PBEsol run on La2CoGa8 [P4/mmm], +2% uniaxial strain along [100] finished: mean atomic volume = 19.4 Å³ per atom
PET-OMat-S (machine-learned potential) run on WFe2Ni [P4/mmm, tetragonal], +1.6% biaxial strain in the (001) plane finished: mean atomic volume = 11.9 Å³ per atom
MACE-MPA-0 (machine-learned potential) run on Na2InFeO4 [P2/m, monoclinic] finished: mean atomic volume = 12.1 Å³ per atom
HSE06 run on Pb3AsClBr2 [P4/mmm, tetragonal] finished: mean atomic volume = 32.9 Å³ per atom
PET-OMat-S (machine-learned potential) run on CsMnC3N3 [Fm-3m, cubic], -0.75% uniaxial strain along [111] finished: mean atomic volume = 16.1 Å³ per atom
LAK run on yttrium hexaboride [Pm-3m, cubic], +2% biaxial strain in the (110) plane finished: mean atomic volume = 10.1 Å³ per atom
PBEsol run on SrWF6 [C2/m, monoclinic] finished: mean atomic volume = 14.3 Å³ per atom
r2SCAN run on ordered AuCd0.5Zn0.5 [P4/mmm, tetragonal], started as P4/mmm finished: mean atomic volume = 17.2 Å³ per atom
r2SCAN run on MnPdP [P-62m], spins parallel (remark: doubtful) finished: mean atomic volume = 14.6 Å³ per atom
r2SCAN run on ordered AgAl0.75Ga0.25Te2 [Cm, monoclinic] finished: mean atomic volume = 31.0 Å³ per atom
PBEsol+D3 run on Ba3SiS4O [R3m, rhombohedral], at 1 GPa finished: mean atomic volume = 26.3 Å³ per atom
PBEsol run on Pb3ZnS3Se [R3m] finished: mean atomic volume = 23.6 Å³ per atom
PBEsol+D3(BJ) run on SiH3Br [Cmc21] finished: mean atomic volume = 14.8 Å³ per atom
PBEsol run on BaAgN [C2/c, monoclinic], +1.2% uniaxial strain along [010] finished: mean atomic volume = 22.0 Å³ per atom
r2SCAN run on La2ZnSb4 [P-4m2, tetragonal] finished: mean atomic volume = 28.9 Å³ per atom
r2SCAN run on BaCu2O2 [I4_1/amd, tetragonal], +1% uniaxial strain along [001] finished: mean atomic volume = 16.5 Å³ per atom; vs experimental value: unstrained BaCu2O2 (I41/amd): volume = 16.48 Å³/atom (diffraction)
PBEsol run on Sc4NiPt2Pd [R-3m, rhombohedral] finished: mean atomic volume = 16.9 Å³ per atom
HSE06 run on SrCaFeN2 [C2/m] finished: mean atomic volume = 18.1 Å³ per atom
SevenNet-l3i5 (machine-learned potential) run on Ba3AlO4F [I4/mcm, tetragonal] finished: mean atomic volume = 17.4 Å³ per atom
vdW-DF3-opt1 run on La2Pt [R-3m, rhombohedral] finished: mean atomic volume = 30.7 Å³ per atom
HSE06 run on BeCu3O4 [P-43m, cubic] finished: mean atomic volume = 9.9 Å³ per atom
BLYP run on CaZn5As4 [P-3m1] finished: mean atomic volume = 21.1 Å³ per atom
PET-MAD-S 1.6 (machine-learned potential) run on Hf6CuTe2 [P-62m] finished: mean atomic volume = 20.6 Å³ per atom
PBEsol run on PbPd6Bi [Cmmm, orthorhombic], Cmmm order finished: mean atomic volume = 16.6 Å³ per atom
r2SCAN run on ScTi2VO6 [R3], R3 order with 62% unlike pairs finished: mean atomic volume = 10.8 Å³ per atom
AM05 run on K2CdSnBr6 [R3] finished: mean atomic volume = 35.0 Å³ per atom
PBEsol run on CeGa [Cmcm, orthorhombic] finished: mean atomic volume = 24.1 Å³ per atom
HSE06+D3 run on trifluorophosphine sulfide [Pmn2_1, orthorhombic], at 8 GPa finished: mean atomic volume = 13.7 Å³ per atom
HSE06+D3 run on C22H12S4 [P-1, triclinic], at 1 GPa finished: mean atomic volume = 10.5 Å³ per atom; vs experimental value: C22H12S4 (P-1) at ambient pressure: volume = 10.92 Å³/atom (93 K, diffraction)
PBEsol run on Zr3ZnN2 [P63/mmc] finished: mean atomic volume = 14.5 Å³ per atom
PBEsol run on TaAg6Sb [P4/mmm, tetragonal] finished: mean atomic volume = 17.8 Å³ per atom
CHGNet 0.3.0 (machine-learned potential) run on MgMoF6 [P-31c, trigonal], -0.8% biaxial strain in the (0001) plane finished: mean atomic volume = 13.7 Å³ per atom